Simulation summary

## Rb₃NiH₆ (rubidium nickel hydride) (space group Fm3̄m)
hybrid DFT (HSE06) results
remark: without LO-TO splitting
top optical phonon: 1604 cm⁻¹

## La₂Ni₂In intermetallic (space group P4/mbm)
DFT (LDA) results
density of states within about 0.2 eV of the Fermi level: 0.640 states/eV per atom

## NbNi₃ intermetallic (space group P2₁/m)
OFR2 results
remark: doubtful: it includes the strain energy of another functional's geometry
energy of formation: -0.31 eV per atom
experiment: NbNi3 (Pmmn): formation enthalpy = -0.33 eV per atom (give or take 0.049, by calorimetry)

## MgGeN₂ (space group R3̄m)
DFT (r2SCAN) results
density: 5.512 g/cm³
mean distance to the nearest neighbour: 2.075 Å
lattice constant a: 2.960 Å
lattice constant c: 14.88 Å
mean distance from the Ge site to its 6 nearest neighbours: 2.035 Å
experiment: MgGeN2 (Pna21): density = 4.41 g/cm³ (X-ray density, X-ray powder diffraction)

## cinnabar-type HgSe (space group P3221), +3.6% shear strain between [11-20] and [1-100]
r2SCAN+D3(BJ) results
mean electron mass: 0.60 electron masses
experiment: unstrained HgSe (zinc blende, F-43m): electron mass = 0.03 m_e

## KGdO2 (space group R-3m)
hybrid DFT (HSE06) results
net moment: 1.75 μB per atom

## V₃SnC (vanadium tin carbide) (space group Cmcm)
PET-OMAD-S (machine-learned potential) results
remark: without LO-TO splitting
top optical phonon: 753 cm⁻¹

## NiAs-type MgTe, +0.5% uniaxial strain parallel to [11̄00]
SCAN0 results
volume: 25.8 Å³ per atom
experiment: unstrained MgTe (P63mc): volume = 33.00 Å³/atom (diffraction)